Q: What does DFT (PBEsol) give for zhangpeishanite (BaClF) (at 1.5 GPa) (remark: without LO-TO splitting)?
A: The ω$_{max}$(Γ) is 293 1/cm.

Task: estimate the PET-MAD-S 1.6 (machine-learned potential) result for inverse perovskite BaF$_{3}$Li (remark: without LO-TO splitting).
Answer: ω$_{max}$(Γ) 399 1/cm

Q: What does DFT (PBEsol) give for half-Heusler LiPZn (remark: without LO-TO splitting)?
A: The ω$_{max}$(Γ) is 385 1/cm.
As measured, it has a highest zone-centre phonon of 363 cm⁻¹ (Raman scattering).

Task: estimate the DFT (PBEsol) result for β-brass (CuZn) (space group Pm-3m) (remark: without LO-TO splitting).
Answer: ω$_{max}$(Γ) 212 1/cm

Task: estimate the DFT (PBEsol) result for cubic Ag$_{2}$O (space group No. 224) (at 6 GPa) (remark: without LO-TO splitting).
Answer: ω$_{max}$(Γ) 623 1/cm
Measurements on Ag2O (Pn-3m) at ambient pressure find a highest zone-centre phonon of 540 cm⁻¹ (powder, 300 K, far-infrared absorption).

Task: estimate the PET-OMAD-S (machine-learned potential) result for half-Heusler GePtTi (space group No. 216) (remark: without LO-TO splitting).
Answer: ω$_{max}$(Γ) 245 1/cm

Task: estimate the DFT (PBE) result for NaCl-type CHf (remark: without LO-TO splitting).
Answer: ω$_{max}$(Γ) 427 1/cm

Q: What does DFT (PBEsol) give for calcite-type BO$_{3}$Sc (remark: without LO-TO splitting)?
A: The ω$_{max}$(Γ) is 1216 1/cm.

Q: What does DFT (PBEsol) give for wurtzite ILi (remark: without LO-TO splitting)?
A: The ω$_{max}$(Γ) is 306 1/cm.
Experimentally, ILi (Fm-3m) has a highest zone-centre phonon of 144 cm⁻¹ (film, far-infrared transmission).

Task: estimate the DFT (PBEsol) result for Cu$_{2}$TaTi (space group No. 187) (remark: without LO-TO splitting).
Answer: ω$_{max}$(Γ) 245 1/cm

Task: estimate the revPBE result for AuCuSn$_{2}$ (space group No. 164) (remark: without LO-TO splitting).
Answer: ω$_{max}$(Γ) 194 1/cm

Q: What does PET-OMAD-S (machine-learned potential) give for B2 RuSi (-1.5% uniaxial strain along [110]) (remark: without LO-TO splitting)?
A: The ω$_{max}$(Γ) is 271 1/cm.